## Ag2Na3H5 (C2/m)
DFT-PBEsol results
formation energy: 0.13 eV per atom

## ordered Sr$_{0.5}$Ca$_{0.5}$Te (P4/mmm)
PET-OMat-S (machine-learned potential) results
formation energy: -1.68 eV per atom

## ordered GaP$_{0.2}$As$_{0.6}$Sb$_{0.2}$ (Imm2)
optB86b-vdW results
remark: doubtful: it includes the strain energy of another functional's geometry
formation energy: -0.26 eV per atom

## Cs$_3$TeH (Pm$\bar{3}$m)
WC results
remark: doubtful: it includes the strain energy of another functional's geometry
formation energy: -0.70 eV per atom

## Mg$_4$O$_3$F$_2$ (C2/m)
PBEsol+D3 results
formation energy: -3.19 eV per atom

## Mo$_5$W$_2$Nb (I4/mmm)
DFT-r2SCAN results
formation energy: -0.06 eV per atom

## strontium disulfide (I4/mcm)
DFT-PBEsol results
formation energy: -1.47 eV per atom

## Mg2Sc2N2SO (I4/mmm)
DFT-PBEsol results
formation energy: -1.84 eV per atom

## Ba2ZrMnO6 (Fm-3m)
MS-B86bl results
remark: not the ground state
formation energy: -2.73 eV per atom

## ordered Hf$_{0.5}$Zr$_{0.5}$Mo (Fm$\bar{3}$m)
SevenNet-0 (machine-learned potential) results
formation energy: -0.17 eV per atom

## YCsTe$_2$ (P6$_3$/mmc)
DFT-r2SCAN results
formation energy: -1.68 eV per atom

## ordered Rb$_{0.5}$Cs$_{0.5}$CdAs (P$\bar{3}$m1)
DFT-HSE06 results
formation energy: -0.47 eV per atom

## Al$_4$AgCaGe$_2$ (R$\bar{3}$m)
DFT-HSE06 results
formation energy: -0.26 eV per atom

## PtPbZrS$_6$ (P3m1)
rVV10 results
formation energy: -0.74 eV per atom

## ZnBeTe$_2$ (I$\bar{4}$2d)
DFT-PBEsol results
formation energy: -0.37 eV per atom

## NaCaScF6 (P3)
DFT-HSE06 results
formation energy: -3.80 eV per atom

## Ag$_5$Ir$_2$ (C2/m)
DFT-PBEsol results
formation energy: 0.35 eV per atom

## Li$_7$P (Fm$\bar{3}$m)
MS2 results
remark: doubtful: it includes the strain energy of another functional's geometry
formation energy: -0.13 eV per atom

## NbLi$_5$O$_5$ (C2/m)
DFT-HSE06 results
formation energy: -2.35 eV per atom

## PbSnS2 (Amm2)
RPA@r2SCAN results
formation energy: -0.63 eV per atom

## dimolybdenum boride (P$\bar{3}$1m)
DFT-r2SCAN results
formation energy: -0.13 eV per atom
lab value: Mo2B (I4/mcm): formation enthalpy = -25.5 kcal/mol (298 K)

## orthorhombic SrPbO3 (Pnma)
SevenNet-0 (machine-learned potential) results
formation energy: -1.77 eV per atom
lab value: formation enthalpy = -1.968 eV/atom (powder, 298.15 K, isoperibol solution calorimetry in 6M HCl)

## SrNaAs (F$\bar{4}$3m)
DFT-PBEsol results
formation energy: -0.84 eV per atom

## SnHfGe$_2$O$_8$ (Cm)
rev-vdW-DF2 results
remark: doubtful: it includes the strain energy of another functional's geometry
formation energy: -2.20 eV per atom

## Pt$_{10}$WMn (C2/m)
DFT-PBEsol results
remark: not the ground state
formation energy: -0.23 eV per atom

## ordered Hf$_{0.5}$Zr$_{0.5}$C (Pmmn)
DFT-PBEsol results
formation energy: -0.97 eV per atom

## Nb$_2$ZrYGe$_2$ (P4mm)
BEEF-vdW results
formation energy: -0.62 eV per atom

## ZnAuCe$_2$Si$_2$ (P$\bar{6}$m2)
DFT-PBEsol results
formation energy: -0.62 eV per atom

## ZnKRbO$_2$ (I4mm)
N12 results
formation energy: -1.19 eV per atom

## IrAl (P3m1)
DFT (LDA) results
remark: doubtful: it includes the strain energy of another functional's geometry
formation energy: -0.42 eV per atom
lab value: IrAl (Pm-3m): formation enthalpy = -185 kJ/mol (give or take 0.018, by direct synthesis calorimetry)

## CuPdRhHf (Pmmm)
DFT-HSE06 results
remark: doubtful: it includes the strain energy of another functional's geometry
formation energy: -0.83 eV per atom

## Nb4ZnAlN2 (P-6m2)
DFT-HSE06 results
formation energy: -0.71 eV per atom